| Formula | Symmetry | System | observed | Functional | Result |
|---|---|---|---|---|---|
| monoclinic Cu₂GeS₃ | Cc, no. 9 | - | band gap = 1.59 eV (exciton photoluminescence), density = 4.413 g/cm³ (monoclinic, calculated from X-ray cell) | HSEsol | computed least direct gap 1.38 eV; density 4.56 g/cm³; energy above competing phases -29 meV/atom |
| Ru₃Ta | Pm3̄m, no. 221 | (1 1 1) face | - | DFT-r2SCAN | work function 4.72 eV |
| B31 NiSi | - | - | NiSi (Pnma): Young's modulus = 132 GPa (average in polycrystalline thin film) | DFT-PBEsol | shear modulus 89 GPa; Young's modulus 229 GPa |
| Cu₄BiAsI₄ | R3m, no. 160 | - | - | HSE06+D3 | computed least direct gap 0.88 eV; computed band gap with spin-orbit coupling 0.61 eV; density 6.72 g/cm³; energy above competing phases 85 meV/atom |